DFT results

Crystal  Symmetry  System  Functional  Remark  Result  experiment
gadolinia  Ia3̄  -  BLYP  -  volume 16.5 Å3/atom  volume 15.70 Å³/atom (diffraction)
chalcopyrite copper indium diselenide  -  -  MS2  -  volume 24.4 Å3/atom  volume 24.26 Å³/atom (diffraction)
indium hydroxide  R3̄  at the r2SCAN geometry  HISS  -  calculated VBM–CBM gap 5.64 eV  In(OH)3 (Im-3): band gap 5.17 eV
η-Ni₃Ti  P6₃/mmc  -  PBE  -  volume 11.8 Å3/atom  volume 11.67 Å³/atom (diffraction)
triiron phosphide  I4̄  -  BLYP  -  ΔEf -0.21 eV/atom  formation enthalpy -39 kcal/mol (298 K)
cadmium antimonide  Pbca  r2SCAN+rVV10 optimized structure  r2SCAN+rVV10 with independent particles and HSE06's gap  -  ε∞ 18.8  -
xenotime ytterbium phosphate  -  -  vdW-DF3-opt2  -  a-axis lattice constant 6.844 Å; c 6.029 Å  a = 6.824, c = 5.98 Å (zircon)
cryolite-type potassium hexafluoroyttrate  P2₁/c  -  r2SCAN+D4  the highest polar mode's  transverse optical phonon frequency at the Γ point 416 cm^-1  -
Ho₂Ba₃P₄S₁₆  Pbcn  -  PBEsol  -  ΔEf -1.22 eV/atom  -
CoBaF₄  Cmc2₁  -  PBEsol  in its own antiferromagnetic order  net magnetic moment μ 0.00 μB per atom  -
lithium metagermanate  Cmc2₁  -  PBE+D3  of the electrons alone, at long wavelengths  real part of the refractive index 1.75; Δn 0.0479  refractive index 1.73 (orthorhombic, at 589 nm)
NdGaO3  Pnma  -  r2SCAN+D3  without LO-TO splitting  maximum zone-center phonon frequency (no LO-TO splitting) 707 cm^-1  -
InTlP₂Se₆  P1̄  -  r²SCAN  -  a-axis lattice constant 6.531 Å; length of lattice vector b 7.842 Å; c 12.257 Å; α 101.49 deg; lattice angle γ 111.82 deg  -
YAB (YAB)  R32  -  LAK  -  volume 9.1 Å3/atom  volume 9.03 Å³/atom (diffraction)
PbFeO(BO3)  Pnma  -  r²SCAN  -  a-axis lattice constant 7.074 Å; length of lattice vector b 5.977 Å; c 8.370 Å  a = 7.009, b = 5.941, c = 8.334 Å (X-ray diffraction, on the paper's own axes)
chalcopyrite cadmium germanium arsenide  -  r2SCAN+rVV10 optimized structure  AFQMC, under hydrostatic pressure  in a supercell of 8 atoms, carried to the infinite crystal by the RPA  bulk modulus B0 73 GPa  bulk modulus 69.7 GPa